DFT results

Sc2Co2Al in Immm, #71 was studied in DFT (r2SCAN), where its dNN(Co–Co) equals 2.25 Å, its first-neighbor distance r(Co–Al) equals 2.49 Å and its first-neighbor distance r(Sc–Co) equals 2.66 Å.

Within DFT (r2SCAN), SrMg5Cu2 in Immm, #71 is found to have an elastic tensor component C11 of 53.5 GPa, an elastic tensor component C12 of 32.5 GPa, an elastic tensor component C13 of 33.9 GPa, an elastic tensor component C22 of 76.5 GPa, an elastic tensor component C23 of 25.0 GPa and an elastic tensor component C33 of 61.6 GPa.

Within r2SCAN+rVV10, C17H14NOP in P-1, #2 is found to have a cell volume per atom of 9.9 Å^3/atom.

C15H13MnN2O4 in P-1, #2 was studied in r2SCAN+rVV10, where its E_form equals -0.21 eV per atom.

Within DFT (r2SCAN), Sc2MnPt9 in P4/mmm, #123 is found to have a first-neighbor distance r(Mn–Pt) of 2.77 Å, a dNN(Pt–Pt) of 2.77 Å and a first-neighbor distance r(Sc–Pt) of 2.80 Å.

Within DFT (r2SCAN), Li2EuGeSe2S2 in C2, #5 is found to have an avg. Bader charge (Li) of 0.89 e, an avg. Bader charge (Eu) of 1.52 e, an avg. Bader charge (Ge) of 1.25 e, an avg. Bader charge (Se) of -1.08 e and an avg. Bader charge (S) of -1.19 e.

Sr2AuUS5 in Cmc21, #36 was studied in DFT (r2SCAN), where its degree of transport spin polarisation equals 16 %.

Mg4Pt2Ga3 in C2/m, #12 was studied in DFT (r2SCAN), where its L* equals 83, its colour parameter a* equals -1, its b* coordinate in CIELAB colour space equals 5 and its chroma (C*ab) equals 6.

Within DFT (r2SCAN), Ag2MnSe3 in C2/c is found to have a plasma frequency of 2.16 eV, a r.m.s. Fermi speed of 3.22 ×10⁵ m/s, a bulk resistivity × electron mean free path of 37.8 ×10⁻¹⁶ Ω m², a lowest plasma frequency ωp of 1.02 eV, a largest intraband plasma frequency of 3.09 eV and an electrical resistivity times electron mean free path (ρ·λ) for transport along the best axis of 20.9 ×10⁻¹⁶ Ω m².

Within hybrid DFT (HSE06), Ga2S3 in R-3m, #166 is found to have a calculated band gap of 1.01 eV. When Ga2S3 (monoclinic, Cc) is measured, the band gap is 3.05 eV (single crystal, 300 K, thermoreflectance).

Within r2SCAN+rVV10, MnSbSe3 in Pnma, #62 is found to have a centroid of the occupied Se 4p PDOS (EF = 0) of -3.27 eV.

K2Np3O8(SeO3)2 in P-1, #2 was studied in r2SCAN+U, where its avg. Bader charge (K) equals 0.90 e, its avg. Bader charge (Np) equals 2.91 e, its avg. Bader charge (Se) equals 2.09 e and its avg. Bader charge (O) equals -1.05 e.